PBEsol run on trigonal PuTa2Rh9 (P-3m1) finished: volume = 14.7 Å^3/atom
r2SCAN run on tetragonal TiNbCo2Al10 (I4/mmm) finished: volume = 15.1 Å^3/atom
PBEsol run on TiSi2-type TiGe2 finished: volume = 15.5 Å^3/atom; vs observed: volume 15.97 Å³/atom (diffraction)
r2SCAN run on tetragonal SnCd3S4 (I-42m) finished: volume = 27.4 Å^3/atom
PBEsol run on Co2SnGe (P21/c) finished: volume = 14.3 Å^3/atom
r2SCAN run on orthorhombic Pb2SnSSe2 (Imm2) finished: volume = 28.0 Å^3/atom
LDA run on K3Ag3As2 (R-3m) finished: volume = 25.2 Å^3/atom; vs observed: volume 27.64 Å³/atom (diffraction)
r2SCAN run on monoclinic Ti8Cd3Cu (C2/m) finished: volume = 17.5 Å^3/atom
r2SCAN run on monoclinic Ba2Ti3Se8 (C2/m) finished: volume = 28.5 Å^3/atom
HSE06 run on monoclinic MgBeCd4Zn2Te8 (Cm) finished: volume = 31.8 Å^3/atom
r2SCAN run on orthorhombic SrCuCo2F8 (Cmmm) finished: volume = 13.4 Å^3/atom
r2SCAN run on Ga3BNAs3 (Cm) finished: volume = 17.6 Å^3/atom
r2SCAN run on monoclinic Al2B2PSb2As (Cm) finished: volume = 20.0 Å^3/atom
r2SCAN run on BaCu2P2 (P4/nmm) finished: volume = 18.2 Å^3/atom
PBEsol run on Nb6CP2 (C2/m) finished: volume = 14.8 Å^3/atom
PBEsol run on Cd2CoAs2O8 (P-1) finished: volume = 13.0 Å^3/atom
HSE06 run on rock salt PbSe finished: volume = 29.4 Å^3/atom; vs observed: volume 28.45 Å³/atom (120 K, diffraction)
PBEsol run on tetragonal CsKSe (P4/nmm) finished: volume = 38.2 Å^3/atom
SevenNet-l3i5 (machine-learned potential) run on orthorhombic Sc4Nb4Bi3As (Amm2) finished: volume = 22.0 Å^3/atom
PBEsol run on orthorhombic AgZn2GaSe4 (Fmm2) finished: volume = 23.3 Å^3/atom
PET-OMat-S (machine-learned potential) run on tetragonal CaCo2As2 (I4/mmm) finished: volume = 16.5 Å^3/atom
HISS run on orthorhombic In2SnGeGa2Te6 (Amm2) finished: volume = 28.6 Å^3/atom
PET-OMat-S (machine-learned potential) run on rhombohedral Zr3Ta3Ir2 (R32) finished: volume = 18.5 Å^3/atom
PBEsol run on orthorhombic Lu3In5 (Cmmm) finished: volume = 23.5 Å^3/atom
CHGNet 0.3.0 (machine-learned potential) run on monoclinic EuI2 finished: volume = 42.4 Å^3/atom; vs observed: volume 41.04 Å³/atom (diffraction)
r²SCAN+D3(BJ) run on rhombohedral ScIn2Se4 (R-3m) finished: volume = 27.4 Å^3/atom
LDA run on NiSe6F2 (C2/m) finished: volume = 19.4 Å^3/atom
MACE-MPA-0 (machine-learned potential) run on monoclinic BiSbP2 (Pm) finished: volume = 25.5 Å^3/atom
PBEsol run on tetragonal Mo5B2P (I4/mcm) finished: volume = 12.2 Å^3/atom
PBEsol run on hexagonal TiMnSb (P6_3/mmc) finished: volume = 15.9 Å^3/atom
PBEsol run on tetragonal Ir2ZnAl (P4/mmm) finished: volume = 13.3 Å^3/atom
r2SCAN run on orthorhombic SrZrSe3 (Pnma) finished: volume = 26.3 Å^3/atom